DFT results

| formula | space group | case | functional | V/N [Å³ per atom] | measured |
|---|---|---|---|---|---|
| cadmium monoxide | R3m | - | BEEF-vdW | 17.5 | CdO (Fm-3m): volume 12.95 Å³/atom (diffraction) |
| Mo3 S6 Te2 Ti1 | P3m1 | - | r2SCAN+D3(BJ) | 19.9 | - |
| At2 Ca3 I4 | P-1 | - | HSE06+D3 | 43.2 | - |
| Ag1 Cl6 Cs1 Fr1 In1 | F-43m | - | PET-MAD-S 1.6 (machine-learned potential) | 29.1 | - |
| Cs1 K1 Li2 Se4 Zr1 | P2 | -3% strain applied along the [100] axis | r2SCAN meta-GGA | 30.5 | - |
| ordered Ba2Sb0.75P0.25 | Amm2 | - | DFT (PBEsol) | 39.2 | - |
| O8 Sr6 Zr1 | Fm-3m | +3% strain applied along the [111] axis | MACE-MPA-0 (machine-learned potential) | 18.1 | - |
| RhPt3 | Pm-3m | - | SCAN+rVV10 | 14.4 | - |